{"compound": "trigonal N6 Nb2 Ta3 V1", "space_group": "No. 143", "system": "+1.2% (0001) biaxial strain", "method": "DFT-r2SCAN", "lattice parameter along the a axis [Å]": 5.233, "unit cell dimension c [Å]": 5.702, "ρ_calc [g/cm3]": 10.60, "nearest-neighbor distance averaged over all atoms [Å]": 2.083, "shortest Nb nearest-neighbour distance [Å]": 2.059, "longest Nb bond length in the first coordination shell [Å]": 2.165}
{"compound": "orthorhombic I3 Pb1 Tl1", "space_group": "No. 63", "system": "[001], [100] shear strain component = +1.5%", "observed": "unstrained I3 Pb1 Tl1 (Cmcm): band gap 2.25 eV (single crystal)", "method": "DFT (LDA)", "calculated smallest valence-to-conduction band gap at the same k-point [eV]": 1.973}
{"compound": "orthorhombic Si8 Ta1 W3", "space_group": "No. 71", "method": "PET-OMat-S (machine-learned potential)", "bulk modulus B_0 [GPa]": 205}
{"compound": "hexagonal ordered W0.25Mo0.75S2", "space_group": "No. 187", "method": "GFN1-xTB (tight binding)", "remark": "doubtful: it relaxed to a cell whose proportions differ from the given one's by over 8%", "bulk modulus B_0 [GPa]": 56}
{"compound": "ZrCrN2", "space_group": "P4/mmm", "method": "DFT-PBEsol", "ρ_calc [g/cm3]": 6.751, "nearest-neighbor distance averaged over all atoms [Å]": 2.178, "lattice parameter along the a axis [Å]": 3.110, "unit cell dimension c [Å]": 4.355, "average of the 6 shortest interatomic distances from the Cr site [Å]": 2.192}
{"compound": "orthorhombic As1 B4 P2 Sb1", "space_group": "No. 25", "system": "+2% [001] uniaxial strain, lateral dimensions fixed", "method": "DFT (LDA)", "E_strained − E_unstrained [meV/atom]": 4.591, "applied uniaxial stress (σ > 0 for tension) [GPa]": 5.767}
{"compound": "alpha-Co", "space_group": "No. 194", "method": "PET-OMat-S (machine-learned potential)", "remark": "without LO-TO splitting", "highest optical phonon frequency at Γ [cm-1]": 264}
{"compound": "tetragonal Au1 Li1 Sb1", "space_group": "No. 93", "method": "PET-OMAD-S (machine-learned potential)", "heat of formation [eV atom⁻¹]": -0.19}
{"compound": "orthorhombic Co3 Pt1 Si8", "space_group": "No. 47", "method": "GFN1-xTB (tight binding)", "bulk modulus B_0 [GPa]": 149}
{"compound": "geikielite (MgTiO3)", "space_group": "No. 148", "system": "-3% strain applied along the [11-20] axis", "observed": "unstrained MgTiO3 (R-3): volume 10.25 Å³/atom (diffraction)", "method": "DFT-PBEsol", "mean atomic volume [Å³/atom]": 10.1}
{"compound": "NaBr", "space_group": "Pm-3m", "method": "DFT (LDA)", "hole effective mass (harmonic mean over directions) [m_0]": 0.871}
{"compound": "trigonal ordered CuIn0.5Al0.5Se2", "space_group": "No. 164", "method": "DFT-PBE", "softest optical mode frequency at q = 0 (negative if unstable) [cm-1]": 11.16}
{"compound": "hexagonal Al3 As3 Mn6 Ta1", "space_group": "No. 187", "method": "DFT (LDA)", "net magnetization [Bohr magnetons per atom]": 0.80}
{"compound": "cubic double perovskite Sr2ZnMoO6", "system": "+1% strain applied along the [001] axis", "method": "CHGNet 0.3.0+D3(BJ) (machine-learned potential)", "E_strained − E_unstrained [meV/atom]": 0.402, "applied uniaxial stress (σ > 0 for tension) [GPa]": 0.996}
{"compound": "rhombohedral Mg1 O6 Zn5", "space_group": "No. 146", "method": "rigid-ion Morse (force field)", "remark": "without LO-TO splitting", "highest optical phonon frequency at Γ [cm-1]": 652}
{"compound": "rock-salt VC", "space_group": "Fm-3m", "method": "DFT-PBE", "remark": "without LO-TO splitting", "highest optical phonon frequency at Γ [cm-1]": 540}